Calculated properties

HSE06 predicts that CuAgTlAlS4 [I-4] has a calculated band gap of 1.31 eV.

DSH gives Sr<sub>4</sub>ZnCdO<sub>6</sub> [C2/m, #12] a calculated band gap of 3.07 eV.

GGA-PBEsol predicts that the (010) surface of CaAg2ZnF8 [C2/m] (10.3 Å film) has a calculated band gap of 0.00 eV.

HISS predicts that NbMo<sub>2</sub>(110) [I4/mmm, #139] (13.4 Å film) has a calculated band gap of 0.00 eV.

HSE06 gives the (11-20) surface of CsSrBiBr6 [P312] (3.8 Å film) a calculated band gap of 3.45 eV.

GGA-PBEsol gives Tl<sub>3</sub>Cd<sub>2</sub>I<sub>7</sub>(010) [Pbam, #55] (14.7 Å film) a calculated band gap of 1.98 eV.

GGA-PBEsol gives GdPd<sub>2</sub>Si(100) [Pnma, #62] (7.3 Å film) a calculated band gap of 0.00 eV.

HSE06 gives the (010) surface of SrAu2Sn2 [P21/m] (6.9 Å film) a calculated band gap of 0.00 eV.

HSE06 gives Cu<sub>2</sub>HgSiSe<sub>2</sub>Te<sub>2</sub> [Fmm2, #42] a calculated band gap of 0.72 eV.

In the lab, MgSiP2 (I-42d) shows a band gap of 2.34 eV (chalcopyrite, UV-vis-NIR transmittance). evGW0@r2SCAN predicts that chalcopyrite magnesium silicon phosphide has a calculated band gap of 2.19 eV.

r2SCAN+SOC gives La<sub>2</sub>Pd<sub>2</sub>Sn [P4/mbm, #127] a calculated band gap of 0.00 eV.

EV93 predicts that YWN3 [Cmcm] has a calculated band gap of 1.44 eV.